Task: estimate the revPBE result for tetragonal sodium thioantimonate in P-42₁c, tetragonal.
Answer: volume 25.8 Å³ per atom
As measured, it has a volume of 23.39 Å³/atom (diffraction).

Q: What does PBE0 give for L21 Ni₂TiIn?
A: The ΔH_f is -0.38 eV/atom.
Experimentally, it has a formation enthalpy of -114 kJ/mol (by high-temperature direct reaction calorimetry).

Task: estimate the MS2 result for calcium metaniobate in Pbcn, orthorhombic.
Answer: volume 12.6 Å³ per atom
In the lab, it shows a volume of 12.41 Å³/atom (diffraction).

Q: What does DFT (LDA) give for La₄InSbS₉ in P4₁2₁2, tetragonal?
A: The ΔH_f is -1.67 eV/atom.